First-principles data

CoPt2Si6 (cobalt platinum silicide) (P-3m1) | revPBE | calculated band gap 0.00 eV
Cu2GaAlO4 (C2/m), -1.5% biaxial strain in the (001) plane, other dimensions held | DFT-PBE | energy relative to the unstrained cell 8.682 meV/atom
InGaTe2 (indium gallium telluride) (P4/mmm) | DFT (LDA) | bulk modulus 55 GPa
CuGaF4 (copper gallium fluoride) (Cmmm), at 1 GPa | DFT-PBE (remark: doubtful) | density of states within about 0.2 eV of the Fermi level 0.241 states/eV per atom
intermetallic AgPb3 (I4/mmm), -1.5% biaxial strain in the (100) plane | EAM (force field) | energy relative to the unstrained cell 0.908 meV/atom | mean in-plane stress, positive in tension -0.392 GPa
cinnabar-type mercury telluride, +1% biaxial strain in the (0001) plane | DFT-PBEsol | hole mass (harmonic mean over directions) 1.455 m_e | energy relative to the unstrained cell 0.708 meV/atom | mean in-plane stress, positive in tension 0.473 GPa [experimental value: unstrained HgTe (F-43m): hole mass = 0.5 m_e (density-of-states)]
Ga4SbP3 (P-43m), on the lattice of Al4SbP3 | DFT-PBEsol | shear modulus (Hill average) 44.65 GPa | Young's modulus (Hill average) 110.0 GPa | elastic constant C11 111.3 GPa | elastic constant C12 47.17 GPa | elastic constant C44 55.74 GPa
intermetallic MnFeNi2 (Pmmm), +2.4% biaxial strain in the (001) plane | SevenNet-0 (machine-learned potential) (remark: not the ground state) | volume 11.7 Å³/atom
InGaPSb (Pm), +0.75% biaxial strain in the (001) plane | DFT-PBE | volume 28.4 Å³/atom
GeSi3 (P21/m), at 4.5 GPa | HSE03 | calculated band gap 0.62 eV
α-germanium selenide (Pnma) | MS2 | hole mass (harmonic mean over directions) 0.346 m_e
ZnF2 (Fm-3m) | GW (G0W0 from PBE) | calculated band gap 5.82 eV [experimental value: ZnF2 (P42/mnm): band gap = 7.0 eV]
2H-silicon carbide | LAK (remark: doubtful: it includes the strain energy of another functional's geometry) | formation energy -0.30 eV/atom [experimental value: SiC (F-43m): formation enthalpy = -73.1 kJ/mol (give or take 0.033, at 298 K)]
lutetium tantalate (Cmmm) | DFT-PBE (remark: doubtful) | electron effective mass 0.96 m_e
NbSe2, sheet, +2.4% biaxial strain in its plane | PET-MAD-S 1.6 (machine-learned potential) | energy relative to the unstrained cell 11.86 meV/atom | mean in-plane stress, positive in tension 2.191 N/m
CdCu2O3 (cadmium copper oxide) (P3m1) | DFT-PBEsol | density of states within about 0.4 eV of the Fermi level 0.779 states/eV per atom | spin polarisation near the Fermi level -8.13 % | largest spin moment on one atom 0.181 μB
TlIn3SbBi3 (Amm2), -1.5% biaxial strain in the (001) plane | DFT-PBE | lattice constant a 4.894 Å | lattice constant b 9.856 Å | lattice constant c 10.16 Å | density 8.794 g/cm³ | mean distance to the nearest neighbour 3.155 Å | shortest distance from Sb to its first shell of neighbours 3.178 Å
L10 NiFe (P4/mmm) | DFT-PBEsol | density 8.760 g/cm³ | mean distance to the nearest neighbour 2.476 Å | lattice constant a 2.476 Å | lattice constant c 3.540 Å | mean distance from the Ni site to its 12 nearest neighbours 2.485 Å [experimental value: a = 2.533, c = 3.582 Å (tetrataenite, tetraauricupride type, primitive tetragonal cell, Z=1); NiFe (tetrataenite, P4/mmm): density = 8.275 g/cm³ (calculated from cell)]
rock-salt ZrC (Fm-3m), at 20 GPa | DFT (LDA) | calculated band gap 0.00 eV
L12 Pd3Sn (Pm-3m) | PET-OMAD-S (machine-learned potential) (remark: without LO-TO splitting) | highest zone-center phonon 203 cm-1
gallium(II) sulfide, atomically thin sheet, +1% uniaxial strain in its plane, at right angles to a shortest lattice vector | PET-MAD-S 1.6 (machine-learned potential) | energy relative to the unstrained cell 0.900 meV/atom | uniaxial stress, positive in tension 0.810 N/m
HfZrSnTe6 (hafnium zirconium tin telluride) (P3m1) | rev-vdW-DF2 | density of states within about 0.2 eV of the Fermi level 0.330 states/eV per atom
intermetallic CoPtAl2 (P4/mmm) | BLYP | calculated band gap 0.00 eV
AlBC (P-6m2) | DFT (r2SCAN) | density of states within about 0.2 eV of the Fermi level 0.161 states/eV per atom | mean Fermi velocity 10.78 10⁵ m/s
Si2SSe3 (C2) | HSE06+D3(BJ) | calculated smallest direct gap 3.451 eV
intermetallic W6Mo (R-3), +3% biaxial strain in the (0001) plane | EAM (force field) | energy relative to the unstrained cell 47.08 meV/atom | mean in-plane stress, positive in tension 15.40 GPa
CsScCoF6 (cesium scandium cobalt fluoride) (Imma) | PBE+U | volume 17.5 Å³/atom
InGaAl2Se6 (indium gallium aluminum selenide) (P-3m1), +3% biaxial strain in the (10-10) plane | PBEsol+D3(BJ) | calculated band gap 0.00 eV
intermetallic Ti2Ag (I4/mmm) | DFT-PBEsol | density 6.803 g/cm³ | mean distance to the nearest neighbour 2.808 Å | lattice constant a 2.884 Å | lattice constant c 11.95 Å | mean distance from the Ti site to its 12 nearest neighbours 2.849 Å [experimental value: a = 2.96, c = 11.85 Å (MoSi2 type (C11b), converted to the accepted unit cell)]
GeSn2N4 (P21/m), +2% biaxial strain in the (001) plane | DFT-PBE (remark: doubtful: the gap is so narrow that the bands may be inverted) | electron effective mass 0.09 m_e
Cd6HgTe7 (cadmium mercury telluride) (R3m), +3% uniaxial strain along [0001] | DFT-PBE | energy relative to the unstrained cell 4.784 meV/atom | uniaxial stress, positive in tension 1.433 GPa
Al3GaAs4 (aluminum gallium arsenide) (P-43m), -0.75% biaxial strain in the (111) plane | GFN1-xTB (tight binding) | energy relative to the unstrained cell 1.015 meV/atom | mean in-plane stress, positive in tension -0.987 GPa